crystal	symmetry	system	theory	remark	result	expt.
Ba<sub>2</sub>LaVO<sub>6</sub>	Fm-3m	-	r2SCAN	-	calculated bandgap energy 1.89 eV	-
CsKGaCl<sub>5</sub>	Imm2	-	PBEsol	doubtful	m<sub>h</sub>* (harmonic average over directions) 2.212 m0	-
BaAu<sub>2</sub>P<sub>4</sub>	Immm	on the lattice of BaNi2P4	PBEsol	-	mean density of states in a window of roughly ±0.2 eV centred on E<sub>F</sub> 0.374 states/eV per atom	-
Hf<sub>3</sub>S<sub>2</sub>Se<sub>2</sub>Te<sub>2</sub>	P3m1	-1.5% biaxial strain in the (0001) plane	r2SCAN+D3(BJ)	-	average volume per atom 25.4 Å³ per atom	-
hexagonal titanium diboride	-	-1.2% biaxial strain in the (10-10) plane	r2SCAN	-	lowest Γ-point phonon frequency excluding acoustic modes (imaginary reported as negative) 528.3 1/cm	-
lanthanum diselenide	Immm	+0.75% biaxial strain in the (010) plane	HSE06	-	calculated bandgap energy 1.87 eV	LaSe2 (P21/c): band gap = 1.06 eV (film, optical transmission)
Ca4Cu2SbAsBi2	Cm	-	PET-MAD-S 1.6 (machine-learned potential)	-	bulk modulus K 41 GPa	-
SiC	P42/mnm	-	r2SCANh	-	calculated bandgap energy 3.03 eV	SiC (phase not stated): band gap = 3.3 eV
GeSiC	P3m1	at 6 GPa	r2SCAN	-	lowest Γ-point phonon frequency excluding acoustic modes (imaginary reported as negative) 88.46 1/cm	-
Mn<sub>3</sub>HgS<sub>3</sub>Te	Pmm2	-	r2SCAN	not the ground state	calculated density 4.836 g/cm^3; mean nearest-neighbour distance 2.501 angstrom; lattice constant a 4.184 angstrom; b lattice parameter 4.209 angstrom; lattice parameter c 11.49 angstrom; avg. NN distance at the Mn site (4 neighbors) 2.501 angstrom	-
Zn<sub>5</sub>TeSe<sub>4</sub>	Immm	-	MACE-MPA-0 (machine-learned potential)	without LO-TO splitting	ω<sub>max</sub>(Γ) 170 1/cm	-
Zr2NiSi2	P4/mbm	-	rSCAN	-	average volume per atom 16.0 Å³ per atom	-